ordered HfTe1.5S1.5 (No. 6), freestanding sheet, 2L | LDA | electronic DOS in a window of about ±0.2 eV centered on the Fermi energy: 0.195 states/eV per atom
CuAu-type In0.5Ga0.5As | PBE | calculated HOMO-LUMO energy gap ΔE_HL: 0.000 eV
GeSi2N4 (No. 122), vanadium-on-germanium substitution, substituted fraction x = 1/4 | HSE06 | calculated HOMO-LUMO energy gap ΔE_HL: 2.291 eV | total magnetic moment per cell: 1 Bohr magnetons | maximum local spin moment: 0.986 Bohr magnetons
BaSeO3 (No. 11), (010) surface, 8.5 Å thick layer | PET-OMAD-S (machine-learned potential) | surface energy σ: 0.5 J/m^2
ordered Mg0.5Zn0.5O (No. 156) | PET-OMat-S (machine-learned potential) | average volume per atom: 12 A^3/atom
B2PN (No. 26) | GFN1-xTB (tight binding) | average volume per atom: 9 A^3/atom
wurtzite BAs (No. 186), neutral hydrogen interstitial defect (H_{i}), supercell size: 36 atoms | PBE (remark: doubtful: the moment doesn't fit the electron count, so bands are partly filled on this k-mesh) | total magnetic moment per cell: 0.555 Bohr magnetons | maximum local spin moment: 0.108 Bohr magnetons
CdCl2 (P-4m2), sheet, 4 layers | HSE06@PBE | E_vac − E_VBM: 8.8 eV
Ge3N4 (No. 220), boron-on-germanium substitution (B_{Ge}), substituted fraction x = 1/12 | revPBE (remark: doubtful: it includes the strain energy of another functional's geometry) | substitution energy: 0.2 eV
BaNi2P2 (I4/mmm), (101) surface, 11.3 Å film | PBE | avg. NN distance r_NN: 2.422 Å | vertical distance between the film's topmost and bottommost nuclei: 10.11 Å | minimum interatomic distance: 2.170 Å
Cd2HgSTe2 (Imm2), (010) surface, 8.9 Å film | r2SCAN | surface energy σ: 0.2 J/m^2
alpha-KHF2 (No. 140), (100) surface, 13.7 Å thick layer | LDA | E_vac − E_VBM: 8.7 eV
ordered Sn0.125Ge0.625Si0.25 (No. 156), thallium-on-tin substitution (Tl_{Sn}), substituted fraction x = 1/4 | GFN1-xTB (tight binding) | electronic DOS in a window of about ±0.4 eV centered on the Fermi energy: 0.141 states/eV per atom
TiO2 (titanium oxide) (No. 137) | r2SCAN | calculated VBM–CBM gap: 2.9 eV [lab value: TiO2 (tetragonal): band gap = 3.05 eV]
beta-ZrSi (Cmcm) | MACE-MPA-0 (machine-learned potential) | average volume per atom: 18 A^3/atom [lab value: volume = 17.49 Å³/atom (diffraction)]
galena (PbS), neutral sulfur-on-lead antisite defect (S_{Pb}), supercell size: 32 atoms | r2SCAN+rVV10 | maximum local spin moment: 0.444 Bohr magnetons
CaMgGe (F-43m), (110) surface, 9.6 Å film | HSE06@PBE | calculated lowest direct band-gap energy E_dir: 1.141 eV
ordered VTa0.5Nb0.5O4 (No. 44) | PBEsol | calculated VBM–CBM gap: 0.0 eV
ordered AlP0.8As0.2 (No. 82), (100) surface, 8.7 Å thick layer | HSE06@PBE | CBM depth below vacuum: 4.5 eV
AuInAsCl (Pmn21), (100) surface, 8.1 Å film | LDA (remark: doubtful: it includes the strain energy of another functional's geometry) | surface energy σ: 0.4 J/m^2
La3LuO6 (lanthanum lutetium oxide) (No. 8), (010) surface, 7.7 Å thick layer | LDA | calculated lowest direct band-gap energy E_dir: 2.836 eV
Ta2Si3C5 (No. 160), gallium-on-silicon substitution (Ga_{Si}) (site 3 of 3), x_Ga = 11.1% | PBEsol | unit-cell edge length a: 3.193 Å | c-axis length: 40.58 Å | mean dopant–neighbour distance over the 4 closest atoms: 2.057 Å | lattice volume change on a per-atom basis: 1.121 %
Ba2TiMnSb4 (barium titanium manganese antimonide) (No. 119) | r2SCAN (remark: doubtful: it includes the strain energy of another functional's geometry) | enthalpy of formation: -0.8 eV atom⁻¹
HfTiN (hafnium titanium nitride) (No. 65), oxygen-on-nitrogen substitution (O_{N}) (next to 4 Hf and 2 Ti), substituted fraction x = 1/8 | PBE | unit-cell edge length a: 7.039 Å | b-axis length: 7.548 Å | c-axis length: 3.149 Å | mean dopant–neighbour distance over the 6 closest atoms: 2.213 Å | lattice volume change on a per-atom basis: 0.018 %
ordered In0.5GaAl0.5O3 (No. 146) | PBEsol+D3 | calculated maximum gap around the Fermi energy: 2.235 eV | calculated HOMO-LUMO energy gap ΔE_HL: 2.235 eV
Si2GeSn (R3m) | HSE06 | calculated lowest direct band-gap energy E_dir: 0.563 eV
chalcopyrite BeGeAs2 | PET-OMat-S (machine-learned potential) | single-crystal elastic constant C44: 58.68 GPa | Poisson's ratio (Voigt–Reuss–Hill average): 0.206 | isotropic aggregate V_P: 5.286 km/s | transverse acoustic velocity v_T in polycrystalline form: 3.215 km/s | Debye temperature from elastic constants: 387.5 K
TaTiRu3Co3 intermetallic (No. 99) | r2SCAN | unit-cell edge length a: 3.721 Å | c-axis length: 7.464 Å | crystal density: 11.39 g cm⁻³ | avg. NN distance r_NN: 2.574 Å | average distance from Ti to its 12 nearest neighbors: 2.649 Å
PtNiGe2 (P21/m), (010) surface, 5.4 Å film | PBE | vacuum work function: 4.6 eV
defect chalcopyrite CdAl2Te4 (I-4) | PET-OMAD-S (machine-learned potential) | average volume per atom: 32 A^3/atom
MoSe2, Fe substituting for Mo in a sheet, 25% Fe | r2SCAN | CBM depth below vacuum: 5.0 eV
WMo3S8 (P-6m2) | RPBE | calculated maximum gap around the Fermi energy: 0.816 eV | calculated HOMO-LUMO energy gap ΔE_HL: 0.816 eV